First-principles data

At the r2SCAN level, VMo2AlC2 (space group P6_3/mmc, No. 194) (cell parameters taken from TiMo2AlC2) shows a computed Eg of 0.00 eV.

According to HSE06, ordered In0.5Ga0.5S0.5Se0.5 (space group C2/m, No. 12) has a computed Eg of 1.81 eV.

According to r2SCAN+D3(BJ), ordered W0.75Mo0.25S0.5Se1.5 (space group P3m1, No. 156) ((0001) plane strained biaxially by +0.75%) has a computed Eg of 0.47 eV.

According to HSE06, Na4AgI5 (space group Immm, No. 71) has a computed Eg of 3.46 eV.

According to HSE06, Cs2PbS2O8 (space group R-3m, No. 166) has a computed Eg of 5.89 eV.

At the HSE06 level, Cs2Ni3Se4 (space group Fmmm, No. 69) shows a computed Eg of 1.95 eV.

At the HSEsol level, Nb4N5 (space group I4/m, No. 87) (under uniaxial strain of -0.75% in the [100] direction) shows a computed Eg of 0.00 eV.

According to sX-LDA, ZrSn3Se8 (space group R-3m) has a computed Eg of 0.23 eV.

At the WC level, Pd2AuSn2 (space group P3m1) shows a computed Eg of 0.00 eV.

According to r2SCAN, CdSnSe2 (space group P4/mmm, No. 123) (cell parameters taken from CdPbSe2) has a computed Eg of 0.00 eV.

According to HISS, ordered GaAlTe0.5S1.5Se (space group P1, No. 1) has a computed Eg of 3.38 eV.

At the HSE06 level, Mn2InP2 (space group Cmmm) (on the lattice of Mn2InB2) shows a computed Eg of 0.00 eV.

According to LAK, Sr3SSe2 (space group P-3m1, No. 164) (+1% strain along [1-100], no Poisson relaxation) has a computed Eg of 2.89 eV.

In experiments on unstrained MoVC (hexagonal), the band gap is 0 eV (a metal, no gap). At the HSE06 level, MoVC (space group I-42d, No. 122) (cell parameters taken from TiVC) shows a computed Eg of 0.00 eV.

According to HISS, MgCd5S2Te4 (space group P3m1, No. 156) (P = 1.5 GPa) has a computed Eg of 1.45 eV.

At the HSE06 level, Hf4IrAu (space group P4/mmm, No. 123) shows a computed Eg of 0.00 eV.

At the DD-r2SCANH level, MgZn3Se4 (space group P-43m) shows a computed Eg of 3.01 eV.

According to MS-PBEl, YScZr (space group I4mm, No. 107) has a computed Eg of 0.00 eV.

According to HSE06, RbCsMgBrCl3 (space group I4mm) (+3% biaxial strain in the (001) plane) has a computed Eg of 5.61 eV.

According to HSE06, Cr7Ge (space group Pm-3, No. 200) ((001) plane strained biaxially by +1%) has a computed Eg of 0.00 eV.

As measured, FeS (P-62c) has a band gap of 0.1 eV (p-type). At the r2SCAN-L level, FeS (space group P4/nmm, No. 129) (under uniaxial strain of +1% in the [100] direction) shows a computed Eg of 0.00 eV.

At the HSE12s level, Pb3CGe2 (space group I-4m2, No. 119) shows a computed Eg of 0.00 eV.

In the lab, Ga2AsP (alloy, F-43m) shows a band gap of 2.0 eV (300 K). According to LDA, Ga2AsP (space group P-4m2) (4 + 4 superlattice) has a computed Eg of 0.79 eV.

According to PBEsol, Nb5Mo3 (space group P4/mmm, No. 123) has a computed Eg of 0.00 eV.

At the HSE06 level, LuAlSi (space group I4_1md, No. 109) shows a computed Eg of 0.00 eV.

At the r2SCAN+rVV10 level, Ni6InSn5 (space group R32, No. 155) shows a computed Eg of 0.00 eV.

According to HSE06, AuCuZnAl (space group P4mm, No. 99) has a computed Eg of 0.00 eV.

According to SCAN, NbNiSi (space group Imma) has a computed Eg of 0.00 eV.

According to PBEsol, Ti4GeC2P (space group P-6m2, No. 187) (cell parameters taken from Hf4GeC2P) has a computed Eg of 0.00 eV.

As measured, unstrained Sr2TiO4 (I4/mmm) has a band gap of 3.25 eV (powder, photoelectrochemical photocurrent spectrum). At the HSE06 level, layered perovskite Sr2TiO4 (shear strain of +3% between the [100] and [001] directions) shows a computed Eg of 3.51 eV.

According to HSE06, LaMnSbO6 (space group P312, No. 149) ((10-10) plane strained biaxially by -2%) has a computed Eg of 4.14 eV.

According to HISS, Mg2Cu3Si (space group R-3m, No. 166) has a computed Eg of 0.00 eV.